Simulation summary

With HSE06, we obtain for B2NP [P3m1] (+1% biaxial strain in the (10-10) plane) a lowest q = 0 optical phonon frequency ν_opt (minus sign if imaginary) of 292.7 cm^-1.

With PBEsol, we obtain for B4MoSi [P6/mmm] a lowest q = 0 optical phonon frequency ν_opt (minus sign if imaginary) of -151.5 cm^-1.

Calculations on HfRhSi2 [Pmn21] with HSE06 (remark: without LO-TO splitting) yield a top zone-centre optical mode of 414 cm^-1.

Calculations on Cd3SeTe5Zn3 [P3m1] (at 0.5 GPa) with PET-MAD-S 1.6 (machine-learned potential) yield a lowest q = 0 optical phonon frequency ν_opt (minus sign if imaginary) of 20.58 cm^-1.

As measured, unstrained CoFe2Ge (F-43m) has a saturation moment per atom of 1.35 μB (polycrystal, 5 K, SQUID magnetometry at 5 T). Calculations on CoFe2Ge [P4/mmm] (+1% biaxial strain in the (100) plane) with HISS yield a magnetization M of 2.01 Bohr magnetons per atom.

With SCAN0, we obtain for K3NaMoWO8 [P3m1] a computed energy band gap of 7.35 eV.

Calculations on white tin (Sn) (+1% biaxial strain in the (110) plane) with LDA yield a lowest q = 0 optical phonon frequency ν_opt (minus sign if imaginary) of 45.84 cm^-1.

With HSE06, we obtain for Al3CuNbTa [R3m] (+2% uniaxial strain along [1-100]) a volume of 15.1 A^3/atom.

With BLYP, we obtain for BeS2Te2Zn3 [C2] (remark: doubtful: it includes the strain energy of another functional's geometry) an E_f of -0.66 eV atom⁻¹.

Calculations on Y3CoAl3Si2 [P-62m] with LDA yield a volume of 17.8 A^3/atom.

With PBEsol, we obtain for ScCu4In [F-43m] (+0.8% uniaxial strain along [001]) a lowest q = 0 optical phonon frequency ν_opt (minus sign if imaginary) of 103.6 cm^-1.

With SevenNet-l3i5 (machine-learned potential), we obtain for LuNbSe4 [C2/c] an E_f of -1.04 eV atom⁻¹.

Calculations on Ta2VFeCo2 [C2/m] with PBEsol+DMFT yield a largest screened d-shell local moment in the paramagnetic phase of 0.318 μB, a largest instantaneous d-shell moment m_inst of 1.823 μB and a mass enhancement factor of 1.262.

Calculations on SrMoF6 [P312] (+0.8% biaxial strain in the (11-20) plane) with r2SCAN yield a lowest q = 0 optical phonon frequency ν_opt (minus sign if imaginary) of -181.3 cm^-1.

Calculations on CsRb4F5 [C2/m] with PBEsol+D3(BJ) (remark: doubtful) yield a hole eff. mass (directional harmonic avg.) of 3.073 mₑ.

With HSE06, we obtain for AlGa3P4 [P3m1] (+3.6% shear strain between [0001] and [1-100]) a mean NN distance of 2.358 Å, a min. Ga–1NN distance of 2.356 Å and a longest Ga bond length in the first coordination shell of 2.377 Å.

Calculations on MoNNb [P4/nmm] with MS-B86bl yield a volume of 12.4 A^3/atom.

Calculations on Sr2ZnSeO6 [Fm-3m] with HSE06 yield a computed energy band gap of 2.10 eV.

Calculations on Cd4HgS2Te3 [R3m] with PBEsol yield a volume of 30.3 A^3/atom.

Experiment gives Si0.5Ge0.5 (alloy, amorphous) an optical gap of 1.43 eV (film, hydrogenated a-Si,Ge:H, about 50 at.% Ge, magnetron sputtered, Tauc plot). Calculations on SiGe [P4322] (+2.4% uniaxial strain along [001]) with r2SCAN yield a computed energy band gap of 0.60 eV.

Calculations on AlC2W2Zr3 [P3m1] with SCAN yield a volume of 15.9 A^3/atom.

Calculations on AlAsIn2P2 [P-3m1] with PET-OMAD-S (machine-learned potential) yield a G_Hill of 37.48 GPa, a VRH Young's modulus of 97.25 GPa, an elastic tensor component C11 of 130.9 GPa, an elastic tensor component C12 of 51.82 GPa, an elastic tensor component C13 of 57.28 GPa and an elastic tensor component C33 of 125.6 GPa.

Calculations on Cu2Sc3 [I4/mmm] (at 4 GPa) with MACE-MPA-0 (machine-learned potential) yield a lowest q = 0 optical phonon frequency ν_opt (minus sign if imaginary) of 115.7 cm^-1.

In the lab, Nb2O5 (P2/m) shows a Poisson's ratio of 0.32 (polycrystal, 295 K, sonic resonance). Calculations on Nb2O5 [C2/m] with r2SCAN yield a Poisson's ratio (Voigt–Reuss–Hill average) of 0.326, a longitudinal sound speed in the polycrystalline material of 5.129 km/s, a transverse sound velocity v_t of the polycrystalline aggregate of 2.605 km/s and a Debye temperature (elastic) of 336.6 K.

In the lab, In2O3 (Ia-3) shows a highest zone-centre phonon of 636 cm⁻¹ (at 10 K, by Raman spectroscopy, on a single crystal). With PBEsol, we obtain for In2O3 [P63/mmc] (at 2 GPa) (remark: without LO-TO splitting) a top zone-centre optical mode of 611 cm^-1.

Calculations on Al5As4Bi3In2 [R3m] (+1.6% uniaxial strain along [1-100]) with HISS yield a volume of 27.9 A^3/atom.

Calculations on NZnZr2 [R-3m] with PET-OMat-S (machine-learned potential) yield a G_Hill of 71.66 GPa, a VRH Young's modulus of 178.6 GPa, an elastic tensor component C11 of 249.6 GPa, an elastic tensor component C12 of 69.99 GPa, an elastic tensor component C13 of 66.99 GPa and an elastic tensor component C33 of 166.2 GPa.

With HSE06, we obtain for CoPtB2 [Amm2] a lowest q = 0 optical phonon frequency ν_opt (minus sign if imaginary) of 177.0 cm^-1.

Calculations on CNbTi [R-3m] with SG4 yield an E_f of -0.63 eV atom⁻¹.

Calculations on Bi2O2Se [I4/mmm] (-1% uniaxial strain along [100]) with PBEsol (remark: without LO-TO splitting) yield a top zone-centre optical mode of 435 cm^-1.

With HSE06, we obtain for SrSnS2 [P4/mmm] a lowest q = 0 optical phonon frequency ν_opt (minus sign if imaginary) of -138.2 cm^-1.

Calculations on KO2PdRb [C2/m] with r2SCAN yield a static dielectric constant of 9.2.